Computed values

1. NbTaRuCo5 (Pmm2), 5 GPa: DFT-r2SCAN volume 12.0 Å^3/atom
2. In2AlGaO6 (R3), -1.2% (0001) biaxial strain: DFT-PBE volume 11.1 Å^3/atom
3. NaLiNbO2 (Cm): PET-OMat-S (machine-learned potential) volume 13.0 Å^3/atom
4. MoCr2Si6 (C222), -2.4% (001) biaxial strain: PET-OMAD-S+D3(BJ) (machine-learned potential) volume 11.4 Å^3/atom
5. In4N2PSb (Cm), +2% biaxial strain in the (001) plane: PET-OMat-S (machine-learned potential) volume 23.2 Å^3/atom
6. Si-XII, +1% (0001) biaxial strain: spline MEAM (force field) (remark: doubtful: this method may have relaxed the cell to another structure than the given one) volume 17.2 Å^3/atom [experimental value: unstrained Si (Fd-3m): volume 20.02 Å³/atom (298 K, diffraction)]
7. ZrTiO4 (I-4m2), -1% (001) biaxial strain: PBEsol+D3(BJ)-ATM volume 12.5 Å^3/atom
8. MgZn2O3 (P3m1), +3% biaxial strain in the (10-10) plane: rigid-ion Morse (force field) volume 12.0 Å^3/atom
9. Nb2WMo (Pmm2), 8 GPa: WC volume 16.0 Å^3/atom
10. Ti4Co7Ge6 (Im-3m): PET-OMat-S (machine-learned potential) volume 13.2 Å^3/atom
11. Cu2S (Pn-3m), -1.5% (001) biaxial strain: DFT-r2SCAN volume 19.6 Å^3/atom [experimental value: unstrained Cu2S (P43212): volume 15.02 Å³/atom (diffraction)]
12. Hg2Zn5STe6 (R3m): Stillinger-Weber (force field) volume 28.3 Å^3/atom
13. NbWS3Se (P3m1): GFN1-xTB (tight binding) volume 17.0 Å^3/atom
14. Sn4Ge4Te9S3 (P1), -3% axial strain in the [100] direction: rVV10 volume 32.1 Å^3/atom
15. Ni3Pd3InSn (Pmm2): PET-OMat-S (machine-learned potential) volume 16.1 Å^3/atom
16. cubic AlPt3: AM05 volume 14.4 Å^3/atom
17. D023-ZrGa3 (I4/mmm): DFT-PBEsol volume 16.7 Å^3/atom
18. MnCuAl2 (P4/mmm): DFT-PBE volume 13.2 Å^3/atom
19. SnSi4C3Ge2 (R3m), at 6 GPa: WC volume 14.8 Å^3/atom
20. ZnTe, -1.5% axial strain in the [110] direction: MACE-MPA-0 (machine-learned potential) volume 29.7 Å^3/atom [experimental value: unstrained ZnTe (F-43m): volume 28.08 Å³/atom (diffraction)]
21. Ruddlesden-Popper Sr2SnO4 (I4/mmm): rigid-ion Morse (force field) volume 15.0 Å^3/atom
22. B3NAsSb (P3m1): DFT-PBE volume 12.9 Å^3/atom
23. Ti2ZrN3 (I4/mmm): revTPSS volume 10.5 Å^3/atom
24. CuInSSe (P3m1): PBE+D3(BJ) volume 22.9 Å^3/atom
25. Sr2FeO3Cl (P4/nmm): PET-OMat-S (machine-learned potential) volume 16.4 Å^3/atom [experimental value: volume 15.72 Å³/atom (diffraction)]
26. Hf3Nb3C4 (P3m1), 4 GPa: DFT-r2SCAN volume 13.9 Å^3/atom
27. zincblende BeS (F-43m), -2% axial strain in the [001] direction: PET-OMAD-S (machine-learned potential) volume 14.1 Å^3/atom
28. Li2AgSb (F-43m): PET-MAD-S 1.6 (machine-learned potential) volume 18.1 Å^3/atom [experimental value: volume 17.83 Å³/atom (diffraction)]
29. AgTlAsCl (P3m1), 2 GPa: rev-vdW-DF2 volume 28.2 Å^3/atom
30. InGa3TeSe3 (P3m1), +1% axial strain in the [11-20] direction: PBE+D3(BJ) volume 27.1 Å^3/atom
31. GaAlP2 (P3m1), 6 GPa: DFT-PBEsol volume 19.1 Å^3/atom
32. Lu4Sb3P (Pm-3m): DFT-PBEsol volume 25.3 Å^3/atom